Calculated properties

Within MACE-MPA-0 (machine-learned potential), rhombohedral SrMgS2 (R-3m) is found to have an average volume per atom of 22.5 Å^3/atom.
tetragonal SrPbF4 (P4/nmm) was studied in r²SCAN+D3(BJ), where its average volume per atom equals 15.9 Å^3/atom.
Within PBEsol, orthorhombic Te2Nb2O9 (Fdd2) is found to have an average volume per atom of 13.9 Å^3/atom.
trigonal Ga4Al2P3As3 (P3m1) (-1% uniaxial deformation along [11-20]) was studied in PBEsol, where its average volume per atom equals 21.3 Å^3/atom.
GeSi7C8 (R3m) (+1.6% biaxial strain in the (0001) plane) was studied in r²SCAN+rVV10, where its average volume per atom equals 10.8 Å^3/atom.
orthorhombic NbTi3Si2Ge2 (Pmmm) (+0.75% uniaxial deformation along [010]) was studied in PBEsol, where its average volume per atom equals 15.3 Å^3/atom.
Within PBE, orthorhombic GeSiO4 (Cmmm) (+1.5% (001) biaxial strain) is found to have an average volume per atom of 9.1 Å^3/atom.
Within PBEsol, trigonal SnCO4 (P321) is found to have an average volume per atom of 14.5 Å^3/atom.
tetragonal Hf2Zr4Ni3Pt3Ge6 (P-4m2) was studied in PET-OMat-S (machine-learned potential), where its average volume per atom equals 18.4 Å^3/atom.
In the lab, Na2Se (Fm-3m) at ambient pressure shows a volume of 26.31 Å³/atom (diffraction). hexagonal sodium selenide (P63/mmc) (at p = 0.5 GPa) was studied in PBE, where its average volume per atom equals 22.9 Å^3/atom.
Experiment gives Pt (Fm-3m) a volume of 15.08 Å³/atom (diffraction). Within RPBE, Pt (Fm-3m) is found to have an average volume per atom of 16.0 Å^3/atom.
When unstrained SiC (24-layer polytype, R3m) is measured, the volume is 10.37 Å³/atom (diffraction). 24R-silicon carbide (R3m) (-1.5% (0001) biaxial strain) was studied in Tersoff (force field), where its average volume per atom equals 9.8 Å^3/atom.
Within LDA, tetragonal KLaTi2O6 (P4/mmm) is found to have an average volume per atom of 11.5 Å^3/atom.
Within MACE-MPA-0+D3(BJ) (machine-learned potential), trigonal In2TeSe (P3m1) is found to have an average volume per atom of 32.5 Å^3/atom.
In the lab, unstrained LaInO3 (Pnma) shows a volume of 13.97 Å³/atom (295 K, diffraction). Within PBEsol, rhombohedral lanthanum indate (R-3c) (+1% uniaxial deformation along [0001]) is found to have an average volume per atom of 14.0 Å^3/atom.
Within PBEsol, trigonal Hf3TiAl2C2 (P-3m1) is found to have an average volume per atom of 15.6 Å^3/atom.